We ran r²SCAN on the point defect N_{O} (site 3 of 4) in ordered Zr0.25Ti0.75O2 in P2 (1 in 16) and found that its M_tot per cell is 1 μB and its max. atomic spin moment ms is 0.612 μB.
In experiments on Li2ZrO3 (C2/c), a = 5.422, b = 9.022, c = 5.419 Å (neutron powder diffraction, on the paper's own axes) and the density is 4.15 g/cm³. When monoclinic Li2ZrO3 in C2/c is calculated with PBE, the cell length a is 5.446 Å, the b-axis lattice constant is 9.077 Å, the lattice constant c is 5.451 Å, the ρ is 4.089 g/cm³, the nearest-neighbor distance averaged over all atoms is 2.083 Å and the β (conventional cell) is 112.6 deg.